Calculated properties

tetragonal Mn2Sn (space group P4/nmm, no. 129) | PBEsol+SOC (remark: doubtful) | density of states within about 0.2 eV of the Fermi energy: 0.926 states/eV per atom | maximum local spin moment: 2.655 μ_B | largest orbital moment magnitude on any atom: 0.023 μ_B
rhombohedral BaAl2As2 (space group R-3m, no. 166) | r2SCAN | density of states within about 0.2 eV of the Fermi energy: 0.062 states/eV per atom
Ga2Si (space group C2/m) | LDA (VWN) | density of states within about 0.2 eV of the Fermi energy: 0.372 states/eV per atom
γ′-Ni3Al (space group Pm-3m, no. 221), +1.6% biaxial strain in the (001) plane | MS0 | density of states within about 0.2 eV of the Fermi energy: 0.382 states/eV per atom | ⟨vF⟩: 3.517 10⁵ m/s | electron spin polarization in an energy window around EF: -47.90 % | maximum local spin moment: 0.409 μ_B | E_strain: 5.847 meV/atom | average in-plane normal stress (+ tensile, − compressive): 4.494 GPa [experimental value: unstrained Ni3Al (cubic Cu3Au type (L1_2), Pm-3m): ordered moment 0.075 μB (for Ni, magnetisation)]
cubic TiPdNiGa (space group F-43m, no. 216) | r2SCAN+rVV10 | density of states within about 0.2 eV of the Fermi energy: 0.781 states/eV per atom | ⟨vF⟩: 3.028 10⁵ m/s
orthorhombic La2PdIrGa4 (space group Amm2, no. 38) | r2SCAN | density of states within about 0.2 eV of the Fermi energy: 0.570 states/eV per atom
tetragonal CuIn2 (space group P4/nmm, no. 129) | r2SCAN+SOC (remark: doubtful) | density of states within about 0.2 eV of the Fermi energy: 0.356 states/eV per atom
tetragonal VNi (space group P4/mmm, no. 123) | PBEsol | density of states within about 0.2 eV of the Fermi energy: 0.904 states/eV per atom | ⟨vF⟩: 3.706 10⁵ m/s | VRH shear modulus G: 90.22 GPa | polycrystalline Young's modulus (Hill): 239.0 GPa | elastic constant C11: 405.9 GPa | elastic constant C12: 105.6 GPa
1T-PdSe2 (space group P-3m1, no. 164), +2% uniaxial strain along [0001] | rev-vdW-DF2 | density of states within about 0.2 eV of the Fermi energy: 0.424 states/eV per atom | ⟨vF⟩: 5.129 10⁵ m/s | E_strain: 1.114 meV/atom | tension-positive uniaxial stress: 0.833 GPa
tetragonal CaOs2Al3 (space group P4/mmm, no. 123) | r2SCAN+SOC | density of states within about 0.2 eV of the Fermi energy: 0.646 states/eV per atom
ScAg2Ga2 (space group I4/mmm) | WC | density of states within about 0.2 eV of the Fermi energy: 0.660 states/eV per atom
trigonal LaAu2AgZn2 (space group P-3m1, no. 164) | HSE06 | density of states within about 0.2 eV of the Fermi energy: 0.471 states/eV per atom
C40 TiSi2 (space group P6_222, no. 180) | rMS-RPBEl | density of states within about 0.2 eV of the Fermi energy: 0.399 states/eV per atom
cubic MgRh2Al (space group Fm-3m, no. 225) | N12 | density of states within about 0.2 eV of the Fermi energy: 0.289 states/eV per atom | ⟨vF⟩: 8.016 10⁵ m/s
tetragonal Sc2Au4ZnGa (space group P4/mmm, no. 123), on the lattice of Sc2Rh4ZnGa | r2SCAN | density of states within about 0.2 eV of the Fermi energy: 0.394 states/eV per atom
tetragonal Sc3ZnAl2 (space group P4/mmm, no. 123) | LDA | density of states within about 0.2 eV of the Fermi energy: 0.593 states/eV per atom | VRH shear modulus G: 47.83 GPa | polycrystalline Young's modulus (Hill): 121.4 GPa | elastic constant C11: 117.1 GPa | elastic constant C12: 68.55 GPa | elastic constant C13: 79.04 GPa
orthorhombic Zr2AgIn (space group Cmmm, no. 65), on the lattice of Zr2ZnIn | r2SCAN | density of states within about 0.2 eV of the Fermi energy: 0.930 states/eV per atom | ⟨vF⟩: 4.067 10⁵ m/s | Drude plasma energy ħω_p averaged over directions: 4.921 eV | ρ × λ (directional average): 9.637 10⁻¹⁶ Ω m²
rhombohedral BaLuTe2 (space group R-3m, no. 166) | MS2 | density of states within about 0.2 eV of the Fermi energy: 0.440 states/eV per atom | ⟨vF⟩: 5.927 10⁵ m/s
orthorhombic ordered Co2Ga0.5Al0.5Sn (space group Pmmm, no. 47) | BLYP | density of states within about 0.2 eV of the Fermi energy: 0.411 states/eV per atom | electron spin polarization in an energy window around EF: 10.59 % | maximum local spin moment: 0.671 μ_B
LaFeCo2 (space group R-3m) | vdW-DF-cx | density of states within about 0.2 eV of the Fermi energy: 1.120 states/eV per atom | ⟨vF⟩: 2.173 10⁵ m/s | electron spin polarization in an energy window around EF: -27.71 % | maximum local spin moment: 1.797 μ_B
TiPtAl (space group P63/mmc), -1.2% uniaxial strain along [11-20] | PBEsol | density of states within about 0.2 eV of the Fermi energy: 0.675 states/eV per atom | E_strain: 1.433 meV/atom | tension-positive uniaxial stress: -2.719 GPa
TaPd2 (space group Immm), +3.6% biaxial strain in the (001) plane, other dimensions held | LDA (remark: doubtful: the average over energy may be far from the value at the Fermi level itself, and can even change the other way) | density of states within about 0.2 eV of the Fermi energy: 0.623 states/eV per atom
tetragonal V3Mn (space group P4/mmm, no. 123) | r2SCAN | density of states within about 0.2 eV of the Fermi energy: 0.779 states/eV per atom | ⟨vF⟩: 4.645 10⁵ m/s
trigonal Hf2NbC3 (space group P-3m1, no. 164) | BLYP | density of states within about 0.2 eV of the Fermi energy: 0.285 states/eV per atom
monoclinic ordered CaGa1.5Al0.5 (space group Cm, no. 8) | BLYP | density of states within about 0.2 eV of the Fermi energy: 0.333 states/eV per atom
Ru2Al7 (space group P-31m) | r2SCAN (remark: doubtful) | density of states within about 0.2 eV of the Fermi energy: 0.515 states/eV per atom
trigonal AuCuCoSn (space group P3m1, no. 156), at 15 GPa | vdW-DF3-opt1 | density of states within about 0.2 eV of the Fermi energy: 0.580 states/eV per atom | ⟨vF⟩: 3.815 10⁵ m/s
cubic Cu (space group Fm-3m, no. 225), +1.5% biaxial strain in the (110) plane, other dimensions held | r2SCAN | density of states within about 0.2 eV of the Fermi energy: 0.290 states/eV per atom | ⟨vF⟩: 11.33 10⁵ m/s | Drude plasma energy ħω_p averaged over directions: 9.141 eV | ρ × λ (directional average): 6.704 10⁻¹⁶ Ω m² | average in-plane normal stress (+ tensile, − compressive): 5.217 GPa [experimental value: unstrained Cu (Fm-3m): plasma energy 8.8 eV (Drude fit to optical data)]
trigonal HfMoS3Te (space group P3m1, no. 156), +1.6% biaxial strain in the (0001) plane, other dimensions held | LDA | density of states within about 0.2 eV of the Fermi energy: 0.343 states/eV per atom | E_strain: 6.631 meV/atom | average in-plane normal stress (+ tensile, − compressive): 3.400 GPa
tetragonal Nb2PtAu (space group P4/mmm, no. 123) | HSEsol+SOC (remark: doubtful) | density of states within about 0.2 eV of the Fermi energy: 0.404 states/eV per atom | ⟨vF⟩: 5.386 10⁵ m/s
rhombohedral Sr2Pd3Ge (space group R-3m, no. 166) | rev-vdW-DF2 | density of states within about 0.2 eV of the Fermi energy: 0.452 states/eV per atom
WMo8 (space group I4/mmm) | r2SCAN+SOC | density of states within about 0.2 eV of the Fermi energy: 0.539 states/eV per atom